At the hybrid DFT (HSE06) level, Rb2LiIrBr6 (P-3m1) (-1.2% biaxial strain in the (11-20) plane) shows a theoretical direct gap Eg,dir of 3.144 eV. According to r2SCAN0, CuAgZnGeS4 (I-4, no. 82) (on the lattice of CuAgZnSnS4) has a theoretical bandgap energy of 2.40 eV. According to hybrid DFT (HSE06), Nb3W (Fm-3m, no. 225) has a theoretical bandgap energy of 0.00 eV. At the hybrid DFT (HSE06) level, RhNiCu (P4mm, no. 99) (remark: doubtful) shows an E_f of 0.01 eV per atom. At the MS0 level, full-Heusler MnFe2Si (+1.5% uniaxial strain along [001]) shows a V/N of 10.5 A^3/atom. Experiment gives unstrained MnFe2Si (Fm-3m) a volume of 10.92 Å³/atom (diffraction). According to GW (G0W0@HSE06), SrCa2PbTeSe3 (Pm, no. 6) has a theoretical bandgap energy of 3.28 eV. According to rVV10, rock-salt PbS (+3% uniaxial strain along [110]) (remark: without LO-TO splitting) has a highest phonon wavenumber at q = 0 (without LO–TO splitting) of 63 cm-1. As measured, unstrained PbS (Fm-3m) has a highest zone-centre phonon of 65.04 cm⁻¹ (300 K, zone-centre TO phonon). At the HSE03 level, Tl3AsSe3 (R3m) (at 1.5 GPa) shows a lowest optical-branch frequency at the BZ center (negative for an imaginary mode) of 16.17 cm-1. At the WC level, Cs2Al2As2S (C2/m, no. 12) shows a V/N of 28.8 A^3/atom. At the AK13 level, Cs2PbF2At2 (I4/mmm, no. 139) (at 1.5 GPa) shows a theoretical direct gap Eg,dir of 4.061 eV. At the HISS+SOC level, CsCuC2 (P4/mmm, no. 123) (on the lattice of RbCuC2) shows a theoretical direct gap Eg,dir of 2.941 eV. According to rigid-ion Morse (force field), tetragonal SrTiO3 (-1% uniaxial strain along [100]) has a V/N of 12.0 A^3/atom. Experiment gives unstrained SrTiO3 (I4/mcm) a volume of 11.84 Å³/atom (diffraction). At the TASK level, GeSi3 (Pmma, no. 51) (-1% uniaxial strain along [100]) shows a theoretical direct gap Eg,dir of 0.989 eV. At the DFT (PBEsol) level, ZnCN2 (R-3m) shows an ε(0) of 16.6. At the PET-OMat-S (machine-learned potential) level, Li2Al2SeS3 (C2, no. 5) shows a V/N of 21.0 A^3/atom. At the mBEEF level, Au2Sn (I4/mmm) shows a density of states within about 0.2 eV of the Fermi energy of 0.282 states/eV per atom and a Fermi-surface average of vF of 11.59 10⁵ m/s.